Calculated properties

crystal & symmetry & system & functional & remark & theoretical band gap [eV] & measured \\
\hline
AuCs2CuTe2 & C2/m & fixed Rb2AuCuTe2 cell & HSE06 & - & 2.24 & - \\
GaAlPAs & Pmm2 & - & QSGW & - & 2.14 & - \\
Al4As3In2N3 & P3m1 & shear strain of +3% between the [0001] and [1-100] directions & PBEsol & - & 0.00 & - \\
Co3Rh2 & I4/mmm & at a pressure of 4 GPa & PBEsol & - & 0.00 & - \\
Ba6GeO2Si & I-42m & uniaxial [110] strain of +3%, laterally clamped & HSE12s & - & 0.24 & - \\
sodium trichloride & R-3m & ε_[1-100] = +1%, uniaxial & HSE06 & - & 3.66 & - \\
SbGa3Se6 & P21/m & - & evGW@r2SCAN & - & 1.72 & - \\
Sr3NbN3 & Cmcm & on the lattice of Ca3NbN3 & HSE06 & - & 1.38 & - \\
As2CdK4 & R-3m & - & HISS & - & 1.40 & - \\
CaMn2NP & Cmcm & - & PBEsol+DMFT & - & 0.00 & - \\
Ca2Ge3MgPt4 & P-4m2 & -3% equibiaxial strain in (110), other strain components zero & HISS & - & 0.00 & - \\
KScIn2Br6 & R3 & at 1.5 GPa & HSE06 & - & 3.35 & - \\
Ge3Si4Sn & Pmm2 & +3% (010) biaxial strain & GFN1-xTB (tight binding) & doubtful: the gap is so narrow that the bands may be crossed or inverted & 0.02 & - \\
C28H22O2S4 & P21/c & at a pressure of 1 GPa & DD-r2SCANH & - & 1.94 & - \\
GeHf4Si2Zn & P-6m2 & - & WC & - & 0.00 & - \\
KBiN2 & Fd-3m & on the lattice of KTaN2 & HSE06 & - & 0.48 & - \\
BaGe2O3 & C2/c & at a pressure of 2 GPa & GW (G0W0 from HSE06) & - & 2.94 & - \\
Mg2S5Se2Sn5 & R3m & -2.4% (10-10) biaxial strain & HSE06 & - & 0.00 & - \\
C2H8ClNOSn & P-1 & - & B3PW91 & - & 5.19 & - \\
BaCu2O2 & I41/amd & +2% uniaxial strain along [100] & HSE06 & - & 2.59 & - \\
Ba2La2S5 & Ima2 & - & B3LYP & - & 3.54 & - \\
Mg2O7Ta2 & C2/m & - & DD-r2SCANH & - & 6.83 & - \\
AgCuTa & P4/nmm & - & revTPSS & - & 0.00 & - \\
Na2SSe & P63mc & -1.6% (10-10) biaxial strain & GW (G0W0 from r2SCAN) & - & 2.75 & - \\
Hf3Mo4N7 & C2/m & - & HSE06 & - & 0.00 & - \\
Zn2Ga2S2Se3 & P-3m1 & - & HSE06+D3(BJ) & - & 1.45 & - \\
Sn2WMoS8 & P3m1 & - & TASK & doubtful: so small a gap may close between the k-points & 0.07 & - \\
C3H5N5 & P21/c & at 2 GPa & DD-RSH-CAM & - & 6.73 & - \\
LiTiCoSn & F-43m & - & r2SCAN & - & 1.15 & - \\
IrMo4Ti5 & P4/mmm & - & HSE06 & - & 0.00 & - \\
stannite copper cadmium germanium selenide & - & -4.5% equibiaxial strain in (100), other strain components zero & r2SCAN0 & - & 1.98 & unstrained Cu2CdGeSe4 (I-42m): band gap = 1.14 eV (powder, external quantum efficiency edge) \\
Ti3Co2Cu & P4/mmm & - & BEEF-vdW & - & 0.00 & - \\